DFT results

formula & symmetry & case & theory & remark & result & lab value \\
\hline
cubic VRuIrGa & F-43m, #216 & - & PBEsol+SOC & - & density of electronic states g(E) within roughly 0.2 eV on either side of the Fermi level 1.038 states/eV per atom; largest atomic spin magnetic moment 0.918 μ_B; largest orbital moment magnitude on any atom 0.031 μ_B & - \\
tetragonal TiW3 & P4/mmm, #123 & - & EAM (force field) & - & V/N 16.3 Å^3/atom & - \\
tetragonal MgAg2SnS4 & P-42m, #111 & -3% biaxial strain in the (001) plane & HSE06 & - & calculated minimum direct band gap 1.706 eV; E_strain 7.626 meV/atom; mean in-plane normal stress in the tension-positive convention -1.726 GPa & - \\
Ni2CuAl3 & Cmmm & at 5 GPa & r2SCAN+rVV10 & - & V/N 11.7 Å^3/atom & - \\
rhombohedral BeHgZn3S5 & R3m, #160 & - & PET-OMat-S+D3(BJ) (machine-learned potential) & - & compression modulus 74 GPa & - \\
triclinic Ca2V2O7 & P-1, #2 & - & SOGGA11-X & - & calculated minimum direct band gap 6.838 eV & band gap 2.67 eV (powder, UV-visible absorption edge) \\
orthorhombic TaNb2Cu6In3 & Cmmm, #65 & - & PBEsol & without LO-TO splitting & highest optical phonon frequency at Γ 218 cm^-1 & - \\
rhombohedral SbAsP6 & R3, #146 & - & HSE06 & - & calculated minimum direct band gap 1.570 eV & - \\
cubic BeO2 & Pa-3, #205 & +2% biaxial strain in the (001) plane & rMS-RPBEl & - & V/N 6.9 Å^3/atom & - \\
orthorhombic CdZn2Se3 & Imm2, #44 & - & HLE16 & - & mean high-frequency relative permittivity 5.145; static refractive index n(0) averaged over directions 2.268 & - \\
orthorhombic Ca3SeTe2 & Immm, #71 & - & vdW-DF3-opt2 & - & lowest Γ-point phonon frequency excluding acoustic modes (imaginary reported as negative) 73.03 cm^-1 & - \\
orthorhombic SnPbSeTe & Pmc21, #26 & - & rev-vdW-DF2 & - & V/N 32.5 Å^3/atom & - \\
BaPtIn3 & I4mm & - & TM & - & formation enthalpy -0.54 eV per atom & - \\
Na3MnH6 & R-3 & -3.6% biaxial strain in the (11-20) plane, other dimensions held & HSEsol & without LO-TO splitting & highest optical phonon frequency at Γ 1879 cm^-1 & - \\
orthorhombic Nb4VN5 & Amm2, #38 & - & SCAN+rVV10 & - & calculated electronic band gap 0.00 eV & - \\
tetragonal Au2ZnSiTe4 & I-42m, #121 & - & HSE06 & - & calculated minimum direct band gap 0.288 eV & - \\